formula & symmetry & case & method & remark & result & experiment \\
\hline
orthorhombic Cs2HgS8Sn3 & P212121 & - & BLYP & it relaxed far from the starting structure & average volume per atom 39.7 Å3/atom & volume = 30.25 Å³/atom (293 K, diffraction) \\
Ni2Mo3O8 & P63mc & on the r2SCAN+U structure & r²SCAN0 & - & theoretical VBM–CBM gap 3.74 eV & band gap = 1.7 eV (polar hexagonal A2Mo3O8 (kamiokite type), single crystal, optical transmittance) \\